| formula | symmetry | system | method | remark | result | observed |
|---|---|---|---|---|---|---|
| gold gallium selenide (AuGaSe2) | I-42d, tetragonal | - | mBJ | doubtful: the gap is so narrow that the bands may be inverted | mean electron effective mass 0.05 m_e | - |
| Cd4HgSe5 | R3m | at 2 GPa | HSE | - | change in volume -3.583 % | - |
| potassium sodium tin oxide (K2Na2SnO4) | C2/m, monoclinic | fixed K2Na2PbO4 cell | HSE | - | calculated band gap 2.7 eV | - |
| beta-copper tetraiodomercurate | - | ε_[001] = -3%, uniaxial | LDA | - | volume 31 Å³/atom | unstrained Cu2HgI4 (I-42m): volume = 32.45 Å³/atom (diffraction) |